H₄MnAs₃NS₆ [R3]
functional: PBE0
theoretical largest eigenvalue gap in the neighborhood of the Fermi level: 3.505 eV
theoretical gap between the highest occupied and lowest unoccupied levels: 3.505 eV
largest on-site spin moment: 4.497 Bohr magnetons
lab value: band gap = 2.08 eV (optical absorption edge)

LiNbO3-type ZnGeO₃ [R3c], Se_Ge, substituted fraction x = 1/8
functional: PBEsol+D3(BJ)
theoretical largest eigenvalue gap in the neighborhood of the Fermi level: 1.862 eV
theoretical gap between the highest occupied and lowest unoccupied levels: 1.862 eV

Mg2CdZn3S6 [Cm]
functional: r2SCAN+SOC
theoretical largest eigenvalue gap in the neighborhood of the Fermi level: 2.705 eV
theoretical gap between the highest occupied and lowest unoccupied levels: 2.705 eV

Ca₉Sn₃O₂ [P3̄m1], Sr_Ca (14-fold site), substituted fraction x = 1/18
functional: CAM-B3LYP+SOC
theoretical largest eigenvalue gap in the neighborhood of the Fermi level: 2.717 eV
theoretical gap between the highest occupied and lowest unoccupied levels: 2.717 eV

B₂O₃-II, P_O (3-fold site), substituted fraction x = 1/18
functional: HSE06
theoretical largest eigenvalue gap in the neighborhood of the Fermi level: 4.605 eV
theoretical gap between the highest occupied and lowest unoccupied levels: 2.788 eV
M_tot per cell: 1 Bohr magnetons
largest on-site spin moment: 0.317 Bohr magnetons
lab value: undoped B2O3 (amorphous): optical gap = 7.2 eV (UV absorption edge)

Nb₄Pt₅Ge₅ [C2]
functional: r2SCAN-L
theoretical largest eigenvalue gap in the neighborhood of the Fermi level: 0.886 eV
theoretical gap between the highest occupied and lowest unoccupied levels: 0.886 eV

chalcopyrite CuAlS₂ [I4̄2d], Ge_Cu, substituted fraction x = 1/10
functional: HISS
theoretical largest eigenvalue gap in the neighborhood of the Fermi level: 1.835 eV
theoretical gap between the highest occupied and lowest unoccupied levels: 0.762 eV
M_tot per cell: 1 Bohr magnetons
largest on-site spin moment: 0.317 Bohr magnetons
lab value: undoped CuAlS2 (I-42d): band gap = 3.58 eV (single crystal, A exciton series limit, low temperature, exciton reflectivity)

Zn₈S₃Se₃Te₂ [P3m1], neutral Va_S (site 2 of 3), 48-atom simulation cell
functional: RS-DDH
theoretical largest eigenvalue gap in the neighborhood of the Fermi level: 1.314 eV
theoretical gap between the highest occupied and lowest unoccupied levels: 1.314 eV